DFT results

Calculations on Li3Mg2 (C2/m) with DFT (PBE) yield a density of states within about 0.2 eV of the Fermi level of 0.442 states/eV per atom. Calculations on simple cubic germanium with DFT-LDA yield a density of states within about 0.4 eV of the Fermi level of 0.465 states/eV per atom. Calculations on a neutral He interstitial in GaAlSb2 (P3m1) (36-atom cell, from the pure elements) with r2SCAN meta-GGA yield a formation energy of 0.4 eV. Calculations on the Zr3CN2(10-10) surface (P-3m1) (t_film = 11.3 Å) with SevenNet-0 (machine-learned potential) yield a surface energy of 2.2 J/m². With revPBE, we obtain for RuIrCu6Al8 (Cmmm) a density of states within about 0.4 eV of the Fermi level of 0.293 states/eV per atom. Calculations on the (100) face of lanthanum copper oxyselenide (LaCuOSe) (P4/nmm) (t_film = 8.0 Å) with r2SCAN+D4 yield an ionization potential of 3.6 eV. With HSE06@PBE, we obtain for the wurtzite aluminium antimonide(11-20) surface (P6_3mc) (t_film = 6.6 Å) a calculated smallest direct gap of 1.491 eV. Measurements on bulk AlSb (phase not stated) find a smallest direct gap of 2.3 eV (0 K, at zone centre). Calculations on the (110) face of magnesium carbonate (MgCO3) (Pnma) (t_film = 4.7 Å) with DFT (PBE) yield a mean distance to the nearest neighbour of 1.421 Å, a distance between the film's outermost nuclei of 4.391 Å and a shortest distance between two atoms of 1.244 Å. With DFT-LDA, we obtain for an isolated sheet of SnGeO2 (remark: doubtful: it relaxed to a cell whose proportions differ from the given one's by over 8%) a hole mass (harmonic mean over directions) of 1.264 m_e. Calculations on neutral Va_Al (site 1 of 3) in Be2Al3GaO8 (Pm) (supercell of 42 atoms) with r2SCAN meta-GGA yield a net spin moment of the cell of 3 μB and a largest spin moment on one atom of 0.838 μB. With DFT (PBEsol), we obtain for neodymium gallium oxide (NdGaO3) (R-3c) a largest spin moment on one atom of 2.831 μB. In experiments on NdGaO3 (Pnma), the ordered moment is 1.1 μB (for Nd, powder neutron diffraction). Calculations on K2Au3 (Immm) with DFT (PBEsol) yield a lattice constant a of 4.836 Å, a lattice constant b of 5.445 Å, a lattice constant c of 10.03 Å, a density of 8.411 g/cm³, a mean distance to the nearest neighbour of 2.972 Å and a shortest distance between two atoms of 2.684 Å. In the lab, K2Au3 (Immm) shows a = 4.875, b = 5.545, c = 10.004 Å (diffraction, on the paper's own axes). With r2SCAN meta-GGA, we obtain for neutral Va_Si (site 3 of 4) in Si8CGe7 (P1) (supercell size: 32 atoms, reference: pure elements) a formation energy of 2.9 eV. Calculations on the (010) face of yttrium(III) oxide (Y2O3) (Pccn) (t_film = 12.1 Å) with PBE0@PBE yield an electron affinity of 1.2 eV. Experiment gives Y2O3 (Ia-3) an electron affinity of 1.84 eV. Calculations on Li4TaNb3O12 (R3) with DFT (PBEsol) yield a hole mass (harmonic mean over directions) of 2.182 m_e and an energy of mixing from LiTaO3 and LiNbO3 in the R3c structure of 1.390 meV/atom. Calculations on neutral Li_i in hexagonal dilithium peroxide (P6_3/mmc) (supercell of 32 atoms) with PBEsol+D3(BJ) yield a net spin moment of the cell of 1 μB and a largest spin moment on one atom of 0.433 μB. Calculations on neutral O_i in HgIn (R-3m) (32-atom cell, Hg-rich growth conditions) with LAK (remark: doubtful: it includes the strain energy of another functional's geometry) yield a formation energy of -2.3 eV. With DFT (PBEsol), we obtain for Rb4PCl (Pmn2_1) a formation energy of -0.8 eV per atom. Calculations on an isolated sheet of NiSnO2Cl2 (Pmm2) (2-layer) with rev-vdW-DF2 yield a cleavage energy of 0.4 J/m². Calculations on neutral Va_Ga in CuPt-ordered InGaAs2 (supercell size: 28 atoms, reference: pure elements) with optB86b-vdW (remark: doubtful: it includes the strain energy of another functional's geometry) yield a formation energy of 2.8 eV. Calculations on Rb_Ba in double perovskite Ba2MnMoO6 (Fm-3m) (Rb doping level: 25%) with r2SCAN meta-GGA (remark: doubtful: the average over energy may be far from the value at the Fermi level itself, and can even change the other way) yield a spin polarisation near the Fermi level of 84.53 %. Calculations on an isolated sheet of W2SSe3 (P2_1/m) (2-layer) with DFT-LDA yield a calculated band gap of 1.3 eV. Calculations on the MoRuNi(001) surface (C2/m) (t_film = 18.0 Å) with MACE-MPA-0 (machine-learned potential) yield a surface energy of 2.9 J/m². Calculations on a (10-10) film of Al (about 7 Å thick, with Ni for the outermost Al) with DFT (PBE) yield a mean distance to the nearest neighbour of 2.514 Å, a height between the outermost atoms of 4.498 Å and a distance from a replaced site to the nearest atom of the rest of the film of 2.380 Å. With DFT-LDA, we obtain for a sheet of Bi4S3Te3 (C2/m) (1 layer) a calculated smallest direct gap of 0.744 eV. Measurements on bulk Bi2Te1.5S1.5 (alloy, R-3m) find a band gap of 0.2 eV (ARPES at 10-80 K). With r2SCAN meta-GGA, we obtain for Ga6SbBi5 (Pmm2) a lattice constant a of 4.467 Å, a lattice constant b of 13.45 Å and a lattice constant c of 6.288 Å. Calculations on the Cr3S4(001) surface (C2/m) (t_film = 10.4 Å) with PET-OMat-S (machine-learned potential) (remark: not the ground state) yield a surface energy of 1.2 J/m². Calculations on the FeB-type zirconium monosilicide(010) surface (t_film = 5.7 Å) with PET-MAD-S 1.6 (machine-learned potential) yield a surface energy of 1.9 J/m². With mBJ, we obtain for neutral Ge_Si (next to 1 C) in Ge2Si5C (I-4) (supercell of 32 atoms) a calculated widest gap near the Fermi level of 0.893 eV and a calculated gap between filled and empty levels of 0.893 eV. With HSE06 hybrid DFT, we obtain for an isolated sheet of VReSeS3 (remark: doubtful) an ionization potential of 5.7 eV. With DFT (PBE), we obtain for the CrB-type ZrNi(001) surface (t_film = 8.1 Å) a mean distance to the nearest neighbour of 2.576 Å, a distance between the film's outermost nuclei of 5.954 Å and a shortest distance between two atoms of 2.566 Å. With PET-OMAD-S (machine-learned potential), we obtain for neutral Va_N (next to 4 Ta, 1 Ti and 1 W) in Ti2TaWN2 (P4mm) (supercell size: 24 atoms, reference: pure elements) a formation energy of 2.5 eV.